1. HfO2 (space group Pbcn), +1.5% uniaxial strain along [001]: DD-RSH-CAM calculated smallest direct gap 7.516 eV; vs lab value: unstrained HfO2 (monoclinic, P21/c): smallest direct gap = 5.61 eV (powder, 300 K, diffuse reflectance)
2. BaCu<sub>2</sub>O<sub>2</sub> (space group #141), -3% (110) biaxial strain: HSE06 hybrid DFT calculated band gap 2.36 eV
3. Hg6ZnCd5Se4Te8 (space group Fmm2), +1.2% shear strain between [100] and [010]: Stillinger-Weber (force field) energy relative to the unstrained cell 0.216 meV/atom, shear stress 0.184 GPa
4. GaVO<sub>4</sub> (gallium vanadate) (space group #141): N12-SX calculated smallest direct gap 4.934 eV, median energy of the optical transitions 7.858 eV
5. B<sub>2</sub>PAs (space group #122), -0.8% axial strain in the [001] direction: DFT (PBEsol) calculated band gap 0.92 eV
6. Ti<sub>2</sub>WAl<sub>2</sub> (space group #12), under 10 GPa pressure: r2SCAN meta-GGA volume 15.0 Å³ per atom
7. Au6CsFrSe4 (space group C2/m), (010) in-plane biaxial strain of +2.4%: HSE06 hybrid DFT lattice constant a 16.55 Å, lattice constant b 6.293 Å, lattice constant c 11.82 Å, density 7.178 g/cm³, mean distance to the nearest neighbour 2.688 Å, shortest distance from Se to its first shell of neighbours 2.439 Å
8. Cd<sub>2</sub>Ga<sub>2</sub>Sn<sub>3</sub> (space group #2): HSE06 hybrid DFT density of states within about 0.4 eV of the Fermi level 0.376 states/eV per atom
9. Li<sub>3</sub>TaNb<sub>2</sub>Co<sub>3</sub>Al<sub>3</sub> (space group #1): HISS calculated band gap 0.75 eV
10. BaAgTeF (space group #129), using the EuAgTeF cell parameters: SevenNet-l3i5 (machine-learned potential) shear modulus (Hill average) 21.08 GPa, Young's modulus (Hill average) 57.34 GPa, elastic constant C11 106.4 GPa, elastic constant C12 57.24 GPa, elastic constant C13 59.98 GPa, elastic constant C33 68.65 GPa
11. SrSi<sub>4</sub>O<sub>9</sub> (space group #188): WC calculated band gap 4.53 eV
12. Ti2NbSb (space group P4/mmm): DFT-LDA (remark: doubtful: it includes the strain energy of another functional's geometry) formation energy -0.37 eV per atom